orthorhombic CuCN2 (copper(II) cyanamide) (Cmcm, No. 63), fixed NiCN2 cell by DFT-PBEsol -> DOS within ~0.4 eV of E_F 0.535 states/eV per atom
orthorhombic ordered Mg0.5Zn0.5ThN2 (Pmm2, No. 25) by DFT-HSE06 -> ρ_calc 8.095 g/cm^3, average nearest-neighbour interatomic distance 2.241 Å, lattice parameter along the a axis 3.679 Å, lattice constant b 4.230 Å, c-axis length 8.039 Å, mean nearest-neighbour (NN) distance of magnesium for a coordination number of 4 2.202 Å
cubic CaAgLaGa (F-43m, No. 216) by DFT-PBEsol -> Debye characteristic temperature from elastic data 229.2 K
tetragonal ordered LiIn0.5Ga0.5O2 (I-4, No. 82), pressure: 6 GPa by DFT-HSE06 -> calculated direct band gap 4.045 eV
orthorhombic Ti3Ru (Immm, No. 71), (001)-plane biaxial strain: +1% by r2SCAN+SOC -> DOS within ~0.2 eV of E_F 1.010 states/eV per atom, ⟨v_F⟩ 2.698 10⁵ m/s
tetragonal LaCoSn5 (P4/mmm, No. 123) by optB86b-vdW -> ΔH_f -0.36 eV/atom
rhombohedral HgHfCl6 (R-3, No. 148), ε_[0001] = +3%, uniaxial by DFT-PBEsol (remark: without LO-TO splitting) -> ω_max(Γ) 332 1/cm
tetragonal ordered LaOCl0.5Br0.5 (P4mm, No. 99) by DFT-PBEsol -> atomic volume 19.8 A^3/atom
tetragonal MgNiO2 (I41/amd, No. 141), (001)-plane biaxial strain: +2% by DFT-HSE06 (remark: not the ground state) -> atomic volume 9.5 A^3/atom
In2Ga2Al2SbAs5 (P1) by DFT-PBEsol -> ΔH_f -0.27 eV/atom
tetragonal BaPb2MgO (P4/mmm, No. 123) by DFT-PBEsol -> DOS within ~0.2 eV of E_F 0.393 states/eV per atom, Hill-averaged shear modulus G_H 22.73 GPa, E_Hill 58.81 GPa, elastic stiffness coefficient c11 87.30 GPa, elastic stiffness coefficient c12 28.19 GPa, elastic stiffness coefficient c13 18.31 GPa
rhombohedral Li2CN2 (dilithium cyanamide) (R-3m, No. 166) by DFT-HSE06 -> atomic volume 10.6 A^3/atom [measured: Li2CN2 (I4/mmm): volume 11.78 Å³/atom (diffraction)]